{"compound": "Pt5RuGe2Si", "space_group": "Pm, No. 6", "method": "MACE-MPA-0 (machine-learned potential)", "V/N [Å³/atom]": 15.2}
{"compound": "LaH2F", "space_group": "P6/mmm", "system": "+2% uniaxial strain along [11-20]", "method": "DFT (PBE)", "V/N [Å³/atom]": 17.9}
{"compound": "ordered Cd0.2Zn0.8Te", "space_group": "I-4m2, No. 119", "method": "PET-OMat-S (machine-learned potential)", "V/N [Å³/atom]": 30.8}
{"compound": "Co3IrSi4", "space_group": "R3", "method": "MACE-MPA-0 (machine-learned potential)", "V/N [Å³/atom]": 11.5}
{"compound": "barium calcium tungsten sulfide (Ba2CaWS6)", "space_group": "I4/m, No. 87", "system": "(001)-plane biaxial strain: -3%", "method": "PET-MAD-S 1.6 (machine-learned potential)", "V/N [Å³/atom]": 24.2}
{"compound": "BaZrS3", "space_group": "P63/mmc", "method": "DFT (PBE)", "V/N [Å³/atom]": 26.0}
{"compound": "titanium platinum nickel silicide (Ti2PtNiSi4)", "space_group": "Pm, No. 6", "system": "(010)-plane biaxial strain: +0.5%", "method": "PET-OMat-S (machine-learned potential)", "V/N [Å³/atom]": 14.6}
{"compound": "tungsten molybdenum nitride (WMoN)", "space_group": "I-4m2, No. 119", "method": "PET-OMAD-S (machine-learned potential)", "V/N [Å³/atom]": 11.9}
{"compound": "aluminum hafnium tantalum oxide (AlHf2TaO8)", "space_group": "I-4, No. 82", "method": "DFT (PBEsol)", "V/N [Å³/atom]": 10.3}
{"compound": "InGa3Al2P6", "space_group": "P-4m2", "system": "-1% biaxial strain in the (110) plane", "method": "GFN1-xTB (tight binding)", "V/N [Å³/atom]": 22.4}
{"compound": "ordered Zr0.5Hf0.5Se2", "space_group": "P-4m2, No. 115", "method": "CHGNet 0.3.0+D3(BJ) (machine-learned potential)", "V/N [Å³/atom]": 22.8}
{"compound": "cubic Mg2Sn", "experiment": "volume 25.73 Å³/atom (diffraction)", "method": "DFT (r2SCAN)", "V/N [Å³/atom]": 25.7}
{"compound": "Ga2PAs", "space_group": "C2/m", "method": "DFT (PBEsol)", "V/N [Å³/atom]": 21.6}
{"compound": "silver hydride (Ag2H)", "space_group": "P-3m1, No. 164", "method": "SevenNet-0 (machine-learned potential)", "V/N [Å³/atom]": 12.8}
{"compound": "ordered TiSi0.5Ge1.5", "space_group": "C222, No. 21", "system": "(001)-plane biaxial strain: -1%", "method": "DFT (PBEsol)", "V/N [Å³/atom]": 14.8}
{"compound": "InAlZnO4", "space_group": "R3m", "method": "DFT (PBEsol)", "V/N [Å³/atom]": 11.2}